Computed values

Task: estimate the DFT-PBE result for Ga8P5As3 in Pm ((100) in-plane biaxial strain of +1.5%).
Answer: computed lowest direct band-gap energy E_dir 0.742 eV

When Ga0.75Al0.25As (alloy, F-43m) is measured, the band gap is 1.81 eV (film, 300 K, direct, reflectivity).
Q: What does GLLB-SC give for Ga3AlAs4 in Cm ((001) in-plane biaxial strain of -1%)?
A: The computed lowest direct band-gap energy E_dir is 1.412 eV.

Measurements on Li2La2Ti3O10 (I4/mmm) find a band gap of 3.64 eV (powder).
Task: estimate the DFT-r2SCAN result for Li2La2Ti3O10 in I4/mmm.
Answer: computed lowest direct band-gap energy E_dir 2.799 eV

Q: What does PBE+D3(BJ) give for BiSb3Se3Te3 in R3m (+2.4% equibiaxial strain in (001), other strain components zero) (remark: doubtful: the gap is so narrow that the bands may be crossed or inverted)?
A: The computed lowest direct band-gap energy E_dir is 0.136 eV.

Task: estimate the HSE06@PBE result for Pb3ZrHf2O9 in P4/mmm (P = 5 GPa).
Answer: computed lowest direct band-gap energy E_dir 3.489 eV

Q: What does HSE06@PBE give for Mg2ZnO3 in P3m1 (-2.4% equibiaxial strain in (0001), other strain components zero)?
A: The computed lowest direct band-gap energy E_dir is 3.973 eV.

Task: estimate the mBJ result for Mg4SSeTe2 in P3m1.
Answer: computed lowest direct band-gap energy E_dir 2.863 eV

Q: What does GW (G0W0 from PBE) give for BaMgGe in F-43m?
A: The computed lowest direct band-gap energy E_dir is 0.930 eV.

Task: estimate the DFT-r2SCAN result for InGa3Se4 in P3m1 (-1.5% equibiaxial strain in (0001), other strain components zero).
Answer: computed lowest direct band-gap energy E_dir 1.272 eV

In experiments on InSe (P63/mmc), the band gap is 1.34 eV (single crystal, 17 K, optical absorption edge).
Task: estimate the DFT (LDA) result for β-InSe in P63/mmc (remark: doubtful: the gap is so narrow that the bands may be crossed or inverted).
Answer: computed lowest direct band-gap energy E_dir 0.142 eV

In the lab, BN (hexagonal layered, P63/mmc) shows a smallest direct gap of 6.36 eV (film, 300 K, photocurrent excitation spectroscopy).
Task: estimate the DFT-PBEsol result for w-BN in P63mc.
Answer: computed lowest direct band-gap energy E_dir 8.200 eV

Q: What does HSE06@PBE give for ZrMo2O8 in C2/c (+3% biaxial strain in the (010) plane, other dimensions held)?
A: The computed lowest direct band-gap energy E_dir is 4.631 eV.

When V2O5 (Pmmn) at ambient pressure is measured, the smallest direct gap is 2.3 eV (powder, diffuse reflectance).
Q: What does DFT (LDA) give for alpha-divanadium pentoxide in Pmmn (P = 2 GPa)?
A: The computed lowest direct band-gap energy E_dir is 1.767 eV.

In the lab, SrTiN2 (P4/nmm) shows a band gap of 1.63 eV (polycrystal, optical absorption edge).
Q: What does DFT-HSE06 give for SrTiN2 in P4/nmm?
A: The computed lowest direct band-gap energy E_dir is 1.910 eV.

Task: estimate the RPBE result for Ba3Ti2SnO9 in Cmmm.
Answer: computed lowest direct band-gap energy E_dir 2.280 eV

Task: estimate the PBE0 result for Sr3PbTi2O9 in P4/mmm.
Answer: computed lowest direct band-gap energy E_dir 3.251 eV